Relaxed structures from a DFT study of Co on Zr's site in PbZrO3 (Pbam)

They can include metastable forms and reference structures, such as a clean host or a free molecule. Learned potentials proposed many of the starting structures, and made any amorphous part.

A periodic cell (CoO48Pb16Zr15, charge -3, atomic moments summing to 2.1 μB), relaxed in r2SCAN with forces of up to 0.15 eV/Å left:
80
Lattice="-5.9157 0 8.2202 5.9157 0 8.2202 0 11.8259 0" pbc="T T T"
O -0.19 9.023 1.775
O 0.174 2.687 1.91
Co 1.444 4.445 2.044
Zr -1.446 7.402 2.066
O 0.071 6.115 2.214
O -0.05 11.768 2.418
Pb 1.183 1.761 3.82
Pb 1.578 7.132 3.982
O -1.336 1.815 4.11
Pb -1.717 4.503 4.067
O -1.594 7.738 4.117
O 1.278 9.97 4.112
Pb -1.147 10.421 4.088
O 1.595 4.137 4.188
O -2.921 5.88 5.74
O 2.932 5.956 5.819
O -0.087 11.722 5.873
O -3 0.033 5.972
O -0.011 5.901 5.994
O 2.98 11.811 6.038
Zr -1.513 1.461 6.146
Zr 1.543 10.369 6.119
Zr 4.375 1.484 6.162
Zr 1.428 4.442 6.199
Zr -1.45 7.379 6.214
Zr -4.364 10.343 6.212
O -3.118 8.745 6.254
O 0.183 2.811 6.442
O -2.764 3.066 6.385
O 3.131 3.08 6.467
O 2.827 8.795 6.468
O -0.118 8.925 6.48
O -4.158 4.663 8.129
O -1.187 1.123 8.224
O 4.726 1.159 8.206
Pb 1.222 1.547 8.207
O 1.82 4.803 8.248
O 4.158 7.034 8.215
O -1.762 7.054 8.223
Pb 1.752 7.467 8.159
Pb -1.177 10.288 8.151
Pb 4.719 10.297 8.205
O -4.713 10.692 8.217
O 1.182 10.714 8.216
Pb -4.659 1.754 8.308
Pb -1.861 4.327 8.293
Pb 4.199 4.399 8.274
Pb -4.302 7.043 8.605
O 0.187 2.826 10.01
O 3.132 3.069 9.997
O 2.745 8.736 10.024
O -0.182 9.037 9.971
O -2.75 3.015 10.092
O -3.116 8.765 10.09
Zr -1.505 1.411 10.28
Zr 4.373 1.455 10.25
Zr 1.415 4.454 10.285
Zr -1.402 7.414 10.286
Zr -4.376 10.338 10.271
Zr 1.521 10.36 10.27
O -2.985 0.011 10.423
O 0.007 5.916 10.405
O 2.944 11.803 10.445
O 3.016 5.866 10.641
O -2.98 6.035 10.557
O 0.018 -0.001 10.675
Pb -1.998 4.375 12.077
O -1.341 1.835 12.333
O 1.67 4.043 12.296
O -1.479 7.747 12.329
O 1.289 9.972 12.328
Pb 1.188 1.444 12.408
Pb 1.825 7.462 12.425
Pb -1.141 10.309 12.412
O -0.007 11.819 13.983
Zr 1.423 4.457 14.33
O 0.055 5.967 14.264
Zr -1.443 7.361 14.348
O 0.19 2.814 14.581
O -0.218 9.053 14.592

A periodic cell (CoO48Pb16Zr15, charge -4, atomic moments summing to 1.2 μB), relaxed in r2SCAN with forces of up to 0.15 eV/Å left:
80
Lattice="-5.9157 0 8.2202 5.9157 0 8.2202 0 11.8259 0" pbc="T T T"
O 0.138 2.751 1.935
O -0.314 9.146 1.887
O 0.306 6.474 2.175
Co 0.307 4.631 2.332
O 0.042 0.029 2.432
Pb 1.765 7.357 3.939
Pb 1.172 1.677 3.973
Pb -1.661 4.373 3.999
O -1.284 1.813 4.137
O 1.509 4.124 4.101
O -1.655 7.709 4.121
O 1.331 9.972 4.112
Pb -1.118 10.379 4.09
O 0.06 0.004 5.84
O 2.937 5.921 5.826
O -2.997 5.936 5.934
O 0.002 5.92 6.02
O 3.11 11.689 6.004
O -2.905 11.772 5.983
Zr 1.573 10.376 6.143
Zr -1.51 1.451 6.175
Zr 4.385 1.525 6.184
Zr 1.461 4.459 6.18
Zr -1.425 7.356 6.198
O -3.127 8.737 6.228
Zr -4.343 10.344 6.205
O 2.927 2.887 6.253
O -0.144 8.987 6.378
O -2.87 2.944 6.483
O 0.095 2.876 6.471
O 2.811 8.738 6.474
Pb 1.232 1.616 8.146
Pb -1.176 10.245 8.136
O -1.147 1.021 8.211
O 4.585 1.144 8.231
O -4.243 4.538 8.168
O 1.769 4.74 8.225
O 4.187 6.996 8.241
O -1.655 7.251 8.226
Pb 1.741 7.382 8.163
Pb 4.701 10.325 8.166
O -4.711 10.579 8.217
O 1.207 10.677 8.213
Pb -1.91 4.365 8.341
Pb -4.482 2.014 8.411
Pb 4.416 4.444 8.535
Pb -4.196 7.006 8.562
O 0.153 2.853 9.91
O -2.697 2.932 10.012
O 2.75 8.722 9.968
O -0.2 9.107 10.028
O 3.104 3.043 10.153
O -3.196 8.7 10.174
Zr -1.436 1.352 10.277
Zr 4.373 1.409 10.255
Zr 1.402 4.451 10.276
O 0.057 5.982 10.348
Zr -1.35 7.421 10.287
Zr 4.408 7.432 10.309
Zr -4.382 10.358 10.253
Zr 1.536 10.353 10.278
O -2.872 5.994 10.413
O -2.891 11.75 10.393
O 3.051 11.707 10.508
O 2.961 5.888 10.614
O 0.152 0.058 10.672
Pb -2.151 4.33 11.916
O -1.278 1.776 12.313
O 1.384 4.066 12.303
O -1.541 7.717 12.339
O 1.327 9.946 12.327
Pb 1.168 1.473 12.443
Pb 1.781 7.44 12.54
Pb -1.137 10.318 12.486
O 0.045 11.817 13.997
Zr 1.404 4.453 14.316
O 0.068 5.985 14.306
Zr -1.452 7.316 14.373
O -0.245 9.044 14.532
O 0.133 2.821 14.618

A periodic cell (CoO96Pb32Zr31, charge -1, atomic moments summing to 3.9 μB), relaxed in r2SCAN:
160
Lattice="0 11.8259 -8.2202 0 -11.8259 -8.2202 -11.8314 0 -8.2202" pbc="T T T"
O -8.864 -0.018 -22.457
O -11.818 0.051 -22.262
O -10.536 -1.833 -20.565
Pb -10.684 1.592 -20.602
O -10.246 4.145 -20.566
O -5.916 -0.009 -18.879
O -8.866 -0.015 -18.629
Zr -10.41 -7.384 -18.498
Zr -10.293 -1.486 -18.487
Zr -7.458 1.46 -18.503
Zr -10.414 4.451 -18.513
O -9.066 -3.098 -18.36
O -6.115 -2.819 -18.254
O -11.644 2.814 -18.264
O -8.709 3.069 -18.257
O -5.722 2.808 -18.249
Pb -7.142 -1.535 -16.458
Pb -10.616 1.528 -16.454
Pb -4.71 1.525 -16.453
Pb -7.68 4.384 -16.46
Pb -10.078 7.437 -16.462
Pb -10.611 -10.224 -16.408
O -10.1 -7.083 -16.436
O -7.707 -4.759 -16.443
O -10.656 -1.131 -16.441
O -4.756 -1.141 -16.442
O -7.088 1.126 -16.443
O -10.057 4.766 -16.44
O -7.697 7.032 -16.441
Pb -7.774 -7.446 -16.342
Pb -10.164 -4.619 -16.249
O -11.567 -8.881 -14.581
O -8.688 -8.748 -14.555
O -9.081 -3.122 -14.576
O -3.156 -3.089 -14.645
O -6.112 -2.828 -14.64
O -11.64 2.809 -14.628
O -5.714 2.806 -14.63
O -8.683 3.084 -14.64
O -2.735 3.116 -14.612
O -9.063 8.738 -14.638
Zr -7.448 -10.388 -14.39
Co -10.453 -7.436 -14.399
Zr -4.499 -7.384 -14.391
Zr -7.339 -4.445 -14.387
Zr -10.297 -1.487 -14.383
Zr -4.392 -1.472 -14.387
Zr -1.559 1.448 -14.381
Zr -7.457 1.458 -14.386
Zr -10.416 4.446 -14.386
Zr -4.487 4.437 -14.388
Zr -7.339 7.369 -14.391
Zr -10.302 10.366 -14.393
O -11.75 -5.853 -14.295
O -5.933 -5.931 -14.264
O -8.877 -0.011 -14.237
O -2.976 0.022 -14.248
O -5.9 5.912 -14.244
O -8.947 -5.941 -14.132
O -2.971 -5.908 -14.008
O -5.928 -0.014 -13.997
O -8.868 5.9 -14.011
O -2.944 5.905 -14.019
Pb -7.858 -7.459 -12.506
Pb -10.11 -4.617 -12.453
Pb -1.764 4.44 -12.35
Pb -4.767 -10.362 -12.343
O -7.238 -10.005 -12.33
O -4.282 -7.751 -12.335
Pb -1.814 -7.391 -12.337
Pb -4.126 -4.458 -12.326
O -7.549 -4.132 -12.346
O -1.637 -4.07 -12.343
O -10.539 -1.848 -12.33
O -4.593 -1.846 -12.339
Pb -7.078 -1.476 -12.319
Pb -1.125 -1.464 -12.29
Pb -10.678 1.465 -12.322
Pb -4.78 1.476 -12.313
O -7.249 1.836 -12.335
O -1.314 1.863 -12.342
O -10.198 4.061 -12.337
O -4.281 4.078 -12.337
Pb -7.721 4.463 -12.328
Pb -10.017 7.412 -12.3
Pb -4.115 7.37 -12.34
O -7.533 7.732 -12.341
O -4.591 9.978 -12.333
Pb -7.075 10.333 -12.322
O -2.962 -5.91 -10.675
O -5.93 -0.014 -10.666
O -0.003 0.006 -10.661
O -8.872 5.894 -10.666
O -2.966 5.913 -10.658
O -8.907 -5.897 -10.63
O -8.885 0.004 -10.451
O -5.889 -5.893 -10.385
O 0 -5.911 -10.427
O -2.969 0.002 -10.444
O -5.913 5.92 -10.447
O -0.029 5.898 -10.411
Zr -1.538 -10.354 -10.28
Zr -4.501 -7.381 -10.28
Zr -7.361 -4.474 -10.302
Zr -1.426 -4.45 -10.289
Zr -10.294 -1.478 -10.287
Zr -4.387 -1.474 -10.283
Zr -7.462 1.471 -10.278
Zr -1.529 1.458 -10.281
Zr -4.504 4.451 -10.287
Zr -7.366 7.377 -10.26
Zr -1.43 7.375 -10.277
Zr -4.382 10.358 -10.281
O -6.121 -2.823 -10.054
O -0.227 -2.795 -10.067
O -11.623 2.797 -10.064
O -5.707 2.791 -10.067
O -2.753 -8.715 -10.05
O -9.03 -3.054 -9.98
O -3.163 -3.106 -10.045
O -8.698 3.078 -10.028
O -2.76 3.095 -10.043
O -3.153 8.728 -10.034
O -0.189 8.997 -10.002
O -1.162 -10.596 -8.206
Pb -1.709 -7.447 -8.205
O -4.118 -7.064 -8.224
O -1.776 -4.779 -8.235
Pb -4.173 -4.394 -8.222
Pb -7.142 -1.564 -8.247
Pb -1.211 -1.542 -8.218
O -10.654 -1.11 -8.228
O -4.737 -1.145 -8.23
O -7.098 1.145 -8.226
O -1.186 1.144 -8.226
Pb -4.702 1.529 -8.23
Pb -1.747 4.375 -8.234
O -4.137 4.761 -8.228
O -1.795 7.043 -8.222
Pb -4.175 7.432 -8.224
Pb -1.194 10.299 -8.237
O -3.144 -3.1 -6.412
O -6.105 -2.827 -6.425
O -0.195 -2.82 -6.422
O -5.716 2.8 -6.398
O -2.766 3.095 -6.41
O -0.199 9.014 -6.443
Zr -1.4 -4.485 -6.164
Zr -4.377 -1.479 -6.173
Zr -1.537 1.464 -6.167
Zr -1.426 7.38 -6.171
O -2.965 0.001 -6.025
O -0.011 5.91 -6.026
O -5.912 -0.011 -5.783
O -0.013 -0.011 -5.787
O -1.609 -4.09 -4.111
Pb -1.15 -1.471 -4.126
O -1.336 1.833 -4.112
O -0.025 -0.012 -2.434
O -2.971 0.012 -2.179

A periodic cell (CoO96Pb32Zr31, charge +1, atomic moments summing to 1.9 μB), relaxed in r2SCAN:
160
Lattice="0 11.8259 -8.2202 0 -11.8259 -8.2202 -11.8314 0 -8.2202" pbc="T T T"
O -8.869 0.009 -22.432
O -11.767 0.147 -22.277
O -10.534 -1.829 -20.569
Pb -10.68 1.511 -20.527
O -11.803 0.037 -18.905
O -5.936 0.006 -18.892
O -8.872 0.004 -18.658
Zr -10.403 -7.384 -18.478
Zr -10.287 -1.474 -18.488
Zr -7.451 1.471 -18.511
Zr -10.416 4.452 -18.531
O -8.684 3.124 -18.378
O -9.076 -3.101 -18.29
O -6.117 -2.815 -18.257
O -11.635 2.814 -18.316
O -5.712 2.812 -18.252
Pb -7.151 -1.512 -16.485
Pb -10.633 1.527 -16.454
Pb -4.719 1.528 -16.465
Pb -7.68 4.404 -16.466
O -10.09 4.708 -16.471
Pb -10.083 7.44 -16.466
Pb -10.611 -10.261 -16.422
Pb -7.713 -7.4 -16.36
O -7.715 -4.79 -16.442
Pb -10.114 -4.499 -16.38
O -10.655 -1.132 -16.445
O -4.777 -1.128 -16.444
O -7.111 1.154 -16.45
O -7.694 7.014 -16.446
O -10.097 -7.076 -16.329
O -3.156 -3.083 -14.651
O -6.113 -2.854 -14.655
O -9.056 8.761 -14.657
O -11.433 -8.636 -14.621
O -9.083 -3.139 -14.622
O -11.637 2.797 -14.607
O -5.705 2.804 -14.625
O -8.678 3.113 -14.604
O -2.679 3.134 -14.574
O -8.775 -8.641 -14.518
Zr -7.467 -10.357 -14.384
Co -10.297 -7.354 -14.389
Zr -4.51 -7.367 -14.388
Zr -7.335 -4.413 -14.397
Zr -10.291 -1.486 -14.381
Zr -4.425 -1.5 -14.386
Zr -1.62 1.372 -14.357
Zr -7.463 1.466 -14.383
Zr -10.42 4.446 -14.383
Zr -4.48 4.435 -14.387
Zr -7.34 7.369 -14.396
Zr -10.3 10.377 -14.395
O -11.693 -5.974 -14.269
O -5.973 -5.941 -14.27
O -8.891 0.001 -14.237
O -3.011 0 -14.243
O -5.903 5.905 -14.249
O -9.031 -6.016 -14.14
O -2.978 -5.895 -14.013
O -5.958 -0.026 -13.985
O -8.884 5.91 -14.03
O -2.925 5.914 -14.034
O -10.26 -7.605 -12.463
Pb -7.791 -7.457 -12.407
Pb -10.107 -4.586 -12.394
O -7.603 -4.185 -12.362
O -1.305 1.884 -12.356
Pb -1.724 4.405 -12.387
Pb -4.068 7.368 -12.376
Pb -7.077 10.347 -12.358
Pb -4.758 -10.353 -12.35
O -7.228 -9.95 -12.343
O -4.293 -7.745 -12.336
Pb -1.816 -7.404 -12.33
Pb -4.127 -4.461 -12.321
O -1.627 -4.055 -12.34
O -10.536 -1.87 -12.331
O -4.604 -1.844 -12.333
Pb -7.089 -1.433 -12.275
Pb -10.686 1.482 -12.321
Pb -4.797 1.496 -12.295
O -7.253 1.854 -12.33
O -10.235 4.097 -12.31
O -4.279 4.088 -12.339
Pb -7.72 4.449 -12.338
Pb -10.026 7.389 -12.315
O -7.565 7.714 -12.339
O -4.602 10.014 -12.342
Pb -1.138 -1.549 -12.246
O -2.966 -5.89 -10.68
O -5.947 -0.014 -10.652
O -8.921 -5.888 -10.623
O -8.891 5.899 -10.604
O -2.968 5.932 -10.644
O -5.909 -5.91 -10.389
O -0.008 -5.923 -10.4
O -8.902 0.029 -10.45
O -2.952 -0.014 -10.446
O -5.924 5.912 -10.437
O -0.002 5.916 -10.434
Zr -1.537 -10.358 -10.278
Zr -4.491 -7.376 -10.275
Zr -7.354 -4.463 -10.301
Zr -1.428 -4.461 -10.28
Zr -10.293 -1.474 -10.29
Zr -4.382 -1.481 -10.276
Zr -7.469 1.494 -10.269
Zr -1.541 1.461 -10.286
Zr -4.489 4.458 -10.296
Zr -7.346 7.377 -10.276
Zr -1.425 7.364 -10.286
Zr -4.389 10.361 -10.285
O -2.726 -8.692 -10.067
O -6.126 -2.825 -10.061
O -0.244 -2.767 -10.096
O -11.595 2.774 -10.054
O -5.708 2.798 -10.066
O -3.13 8.759 -10.05
O -9.035 -3.057 -9.978
O -3.157 -3.105 -10.026
O -8.702 3.104 -10.005
O -2.768 3.086 -10.035
O -0.17 8.989 -9.976
Pb -4.168 7.425 -8.251
Pb -1.204 10.261 -8.264
O -1.149 -10.514 -8.175
Pb -1.68 -7.477 -8.196
O -4.096 -7.083 -8.22
O -1.746 -4.793 -8.223
Pb -4.141 -4.405 -8.19
Pb -7.139 -1.55 -8.234
Pb -1.215 -1.559 -8.184
O -4.739 -1.153 -8.226
O -10.65 -1.059 -8.23
O -7.148 1.19 -8.215
O -1.174 1.157 -8.235
Pb -4.721 1.552 -8.215
Pb -1.759 4.371 -8.229
O -4.136 4.77 -8.226
O -1.787 7.056 -8.225
O -3.102 -3.097 -6.393
O -0.161 -2.865 -6.441
O -6.101 -2.829 -6.411
O -5.765 2.843 -6.418
O -2.784 3.084 -6.416
O -0.204 9.043 -6.441
Zr -1.331 -4.533 -6.17
Zr -4.366 -1.487 -6.177
Zr -1.543 1.462 -6.167
Zr -1.429 7.381 -6.175
O -2.978 0.007 -6.032
O -0.007 5.918 -6.031
O -5.95 0.024 -5.808
O -0.029 -0.041 -5.796
O -1.559 -4.115 -4.128
Pb -1.152 -1.488 -4.136
O -1.34 1.827 -4.109
O -0.038 -0.024 -2.428
O -2.99 0.036 -2.155

A periodic cell (CoO96Pb32Zr31, charge +3, atomic moments summing to 1.9 μB), relaxed in r2SCAN:
160
Lattice="0 11.8259 -8.2202 0 -11.8259 -8.2202 -11.8314 0 -8.2202" pbc="T T T"
O -8.899 0.041 -22.373
O -11.778 0.069 -22.235
O -10.483 4.135 -20.767
Pb -10.675 1.5 -20.627
O -10.485 -1.87 -20.526
O -11.489 6.259 -18.981
O -5.865 0.037 -18.858
O -11.728 0.081 -18.869
O -8.773 -0.074 -18.647
O -11.766 -5.892 -18.526
Zr -10.265 -1.462 -18.474
Zr -7.436 1.485 -18.511
Zr -10.357 4.421 -18.504
O -8.766 3.095 -18.391
O -11.742 2.97 -18.288
O -9.1 -3.157 -18.233
O -6.136 -2.804 -18.239
O -5.781 2.866 -18.195
O -11.675 -8.962 -18.133
Pb -10.622 1.5 -16.479
O -10.121 4.782 -16.504
Pb -7.668 -7.442 -16.375
O -7.699 -4.882 -16.384
Pb -10.108 -4.479 -16.35
Pb -7.139 -1.495 -16.447
O -10.638 -1.101 -16.427
O -4.717 -1.145 -16.434
O -7.153 1.166 -16.438
O -1.151 1.157 -16.408
Pb -4.722 1.545 -16.44
Pb -7.591 4.371 -16.377
O -7.691 7.04 -16.443
Pb -10.564 -10.14 -16.349
Pb -10.103 7.44 -16.346
O -10.125 -7.026 -16.072
O -8.943 -3.015 -14.791
O -11.554 -8.821 -14.69
O -3.075 -3.031 -14.68
O -6.02 -2.913 -14.649
O -11.573 2.733 -14.596
O -5.714 2.784 -14.619
O -8.65 3.134 -14.611
O -9.024 8.741 -14.576
O -2.675 3.153 -14.539
Zr -7.461 -10.356 -14.362
O -8.734 -8.576 -14.434
Zr -4.536 -7.35 -14.382
Zr -7.34 -4.359 -14.386
Zr -10.32 -1.542 -14.404
Zr -4.385 -1.478 -14.359
Zr -7.475 1.43 -14.368
Zr -1.564 1.414 -14.377
Zr -10.426 4.448 -14.398
Zr -4.46 4.437 -14.387
Zr -7.332 7.382 -14.361
Zr -10.284 10.359 -14.356
Co -10.45 -7.325 -14.301
O -6.138 -6.053 -14.198
O -2.995 0.048 -14.228
O -6.012 5.801 -14.227
O -8.956 0.011 -14.147
O -8.905 5.902 -14.06
O -3.027 -5.867 -14.035
O -5.969 -0.034 -14.02
O -2.991 5.934 -14.011
O -9.329 -5.722 -13.819
Pb -7.641 -7.425 -12.498
Pb -1.594 4.417 -12.517
Pb -4.726 -10.341 -12.367
Pb -1.831 -7.431 -12.384
O -10.459 -2.341 -12.361
Pb -10.63 1.421 -12.427
Pb -7.612 4.503 -12.45
O -7.175 -9.953 -12.327
O -4.321 -7.758 -12.344
O -7.647 -4.078 -12.333
O -1.621 -4.078 -12.315
O -4.549 -1.82 -12.316
Pb -4.788 1.51 -12.346
O -7.261 1.861 -12.313
O -1.298 1.866 -12.337
O -10.272 4.112 -12.318
O -4.365 4.06 -12.324
Pb -10.012 7.43 -12.264
Pb -4.103 7.357 -12.255
O -7.567 7.651 -12.292
O -4.571 9.989 -12.32
Pb -7.056 10.357 -12.281
Pb -4.1 -4.454 -12.233
Pb -1.139 -1.547 -12.229
Pb -7.109 -1.407 -12.21
Pb -9.907 -4.466 -12.039
O -8.813 -5.96 -10.774
O -11.734 -0.042 -10.77
O -2.931 -5.931 -10.676
O -5.9 0.025 -10.609
O -2.834 5.835 -10.612
O -8.803 -0.126 -10.521
O -8.818 5.811 -10.507
O -5.841 -5.879 -10.421
O -2.862 -0.085 -10.406
O -5.818 5.978 -10.414
Zr -1.494 -10.334 -10.255
Zr -1.41 -4.49 -10.257
Zr -4.361 -1.465 -10.269
Zr -7.483 1.478 -10.257
Zr -1.527 1.466 -10.287
Zr -10.374 4.42 -10.35
Zr -4.464 4.43 -10.304
Zr -1.408 7.388 -10.299
Zr -4.372 10.368 -10.252
Zr -4.429 -7.414 -10.234
Zr -7.259 -4.482 -10.229
Zr -10.324 -1.481 -10.226
Zr -7.329 7.347 -10.221
O -2.821 -8.832 -10.1
O -9.2 -3.284 -10.126
O -6.161 -2.788 -10.08
O -0.251 -2.759 -10.076
O -3.168 8.674 -10.089
O -3.182 -3.147 -10.024
O -5.805 2.861 -9.996
O -0.292 9.102 -10.04
O -8.819 3.004 -9.871
O -2.878 2.964 -9.929
Pb -4.715 1.57 -8.25
O -4.164 -7.086 -8.206
O -1.772 -4.826 -8.212
Pb -4.138 -4.442 -8.19
Pb -1.236 -1.554 -8.225
Pb -7.089 -1.49 -8.167
O -10.559 -1.248 -8.225
O -4.74 -1.175 -8.206
O -7.181 1.135 -8.196
O -1.132 1.131 -8.213
Pb -1.798 4.336 -8.223
O -4.159 4.773 -8.203
O -1.687 7.075 -8.246
Pb -4.144 7.437 -8.224
Pb -1.245 10.271 -8.169
Pb -1.45 -7.433 -8.053
O -0.072 -2.978 -6.557
O -3.05 -3.066 -6.424
O -6.057 -2.87 -6.374
O -5.764 2.829 -6.428
O -2.762 3.078 -6.381
O -0.157 9.001 -6.371
Zr -1.423 -4.448 -6.155
Zr -4.364 -1.485 -6.15
Zr -1.426 7.38 -6.157
O -0.147 -6.215 -6.051
Zr -1.522 1.441 -6.149
O -2.966 0.006 -5.987
O -0.049 5.863 -6.032
O -5.96 -0.01 -5.801
O -0.004 -0.119 -5.691
O -1.624 -4.081 -4.135
O -1.295 1.823 -4.103
Pb -1.308 -1.438 -3.979
O -2.82 -0.115 -2.206

A periodic cell (CoO96Pb32Zr31, charge -2, atomic moments summing to 3 μB), relaxed in r2SCAN:
160
Lattice="0 11.8259 -8.2202 0 -11.8259 -8.2202 -11.8314 0 -8.2202" pbc="T T T"
O -8.901 0.015 -22.45
Pb -10.669 1.699 -20.766
O -10.54 -1.834 -20.55
O -10.22 4.136 -20.54
O -5.92 -0.008 -18.867
O -8.854 -0.021 -18.598
Zr -10.414 -7.382 -18.491
Zr -7.372 -4.446 -18.46
Zr -10.29 -1.476 -18.481
Zr -7.467 1.466 -18.493
Zr -10.408 4.447 -18.495
O -9.052 -3.088 -18.364
O -11.644 -9.01 -18.259
O -6.114 -2.814 -18.248
O -11.657 2.829 -18.239
O -5.718 2.807 -18.241
O -8.704 3.081 -18.229
Pb -10.072 7.455 -16.458
Pb -10.614 -10.172 -16.356
O -10.074 -7.096 -16.449
O -7.69 -4.758 -16.433
Pb -7.143 -1.534 -16.444
O -10.648 -1.115 -16.426
O -4.744 -1.132 -16.438
O -7.088 1.132 -16.432
O -1.187 1.173 -16.438
Pb -10.615 1.53 -16.446
Pb -4.707 1.523 -16.436
Pb -7.668 4.392 -16.442
O -10.051 4.775 -16.428
O -7.693 7.034 -16.43
Pb -7.763 -7.456 -16.344
Pb -10.168 -4.655 -16.189
O -9.045 -3.074 -14.577
O -3.153 -3.093 -14.628
O -6.1 -2.807 -14.648
O -11.633 2.812 -14.616
O -5.72 2.817 -14.626
O -8.68 3.093 -14.635
O -2.771 3.103 -14.627
O -9.059 8.743 -14.625
O -11.622 -9.079 -14.531
O -8.655 -8.758 -14.536
Co -10.442 -7.383 -14.373
Zr -4.495 -7.386 -14.38
Zr -7.328 -4.433 -14.368
Zr -10.296 -1.486 -14.373
Zr -4.386 -1.463 -14.378
Zr -7.457 1.465 -14.376
Zr -1.548 1.476 -14.389
Zr -4.49 4.442 -14.378
Zr -10.411 4.451 -14.373
Zr -7.342 7.373 -14.381
Zr -10.308 10.366 -14.382
O -5.917 -5.922 -14.252
O -11.754 -5.776 -14.275
O -8.892 0.014 -14.221
O -2.993 0.02 -14.232
O -5.9 5.919 -14.233
O -8.912 -5.844 -14.097
O -2.974 -5.911 -13.997
O -5.931 -0.007 -13.993
O -0.056 -0.049 -14.037
O -8.867 5.904 -13.997
O -2.94 5.901 -13.995
Pb -7.853 -7.46 -12.533
Pb -10.17 -4.655 -12.462
Pb -4.767 -10.357 -12.316
O -7.243 -10.001 -12.317
O -4.283 -7.751 -12.321
Pb -1.811 -7.38 -12.322
Pb -4.119 -4.455 -12.319
O -7.468 -4.089 -12.329
O -1.628 -4.085 -12.329
O -10.54 -1.843 -12.32
O -4.603 -1.846 -12.326
Pb -7.089 -1.479 -12.321
Pb -1.134 -1.412 -12.304
Pb -10.674 1.461 -12.323
Pb -4.764 1.464 -12.309
O -7.248 1.841 -12.328
O -1.346 1.825 -12.326
O -10.19 4.058 -12.329
O -4.278 4.072 -12.328
Pb -7.719 4.465 -12.312
Pb -1.781 4.46 -12.318
Pb -10.013 7.423 -12.274
Pb -4.127 7.371 -12.32
O -7.523 7.738 -12.332
O -4.598 9.973 -12.321
Pb -7.074 10.324 -12.286
O -2.965 -5.909 -10.658
O -5.937 -0.014 -10.657
O -8.87 5.901 -10.665
O -2.963 5.912 -10.661
O -8.92 -5.868 -10.618
O -0.061 -0.053 -10.589
O -8.883 0.006 -10.459
O -5.894 -5.892 -10.365
O -0.009 -5.92 -10.413
O -3.005 0.036 -10.417
O -5.911 5.921 -10.444
O -0.033 5.894 -10.431
Zr -1.537 -10.352 -10.269
Zr -4.502 -7.377 -10.268
Zr -7.367 -4.469 -10.307
Zr -1.419 -4.441 -10.276
Zr -10.295 -1.471 -10.281
Zr -4.391 -1.466 -10.272
Zr -7.464 1.468 -10.276
Zr -1.514 1.459 -10.282
Zr -4.504 4.45 -10.275
Zr -1.428 7.386 -10.264
Zr -4.38 10.361 -10.269
O -5.704 2.793 -10.056
O -2.755 -8.71 -10.023
O -3.152 -3.091 -10.034
O -6.105 -2.826 -10.009
O -0.187 -2.837 -10.015
O -8.682 3.092 -10.036
O -2.761 3.104 -10.032
O -3.155 8.727 -10.025
O -0.175 8.989 -9.989
O -9.004 -3.023 -9.95
Pb -1.717 -7.431 -8.189
O -4.12 -7.046 -8.212
O -1.791 -4.787 -8.225
Pb -4.188 -4.388 -8.229
Pb -7.151 -1.58 -8.248
Pb -1.19 -1.518 -8.244
O -10.652 -1.116 -8.218
O -4.734 -1.123 -8.217
O -7.094 1.151 -8.22
O -1.189 1.157 -8.206
Pb -4.691 1.527 -8.234
Pb -1.741 4.369 -8.231
O -4.139 4.766 -8.219
O -1.798 7.033 -8.214
Pb -4.176 7.434 -8.207
Pb -1.181 10.319 -8.2
O -3.167 -3.097 -6.408
O -6.106 -2.826 -6.425
O -0.202 -2.792 -6.41
O -5.706 2.796 -6.381
O -2.76 3.104 -6.402
O -0.175 8.976 -6.446
Zr -1.423 -4.45 -6.157
Zr -4.386 -1.472 -6.163
Zr -7.433 1.425 -6.164
Zr -1.537 1.468 -6.155
Zr -1.423 7.376 -6.157
O -2.97 0.008 -6.002
O -0.019 5.895 -6.011
O -5.917 -0.017 -5.758
O -0.012 0.006 -5.765
O -1.616 -4.076 -4.097
Pb -1.148 -1.454 -4.124
O -1.338 1.849 -4.102
O -0.03 -0.012 -2.436
O -2.981 0.02 -2.197
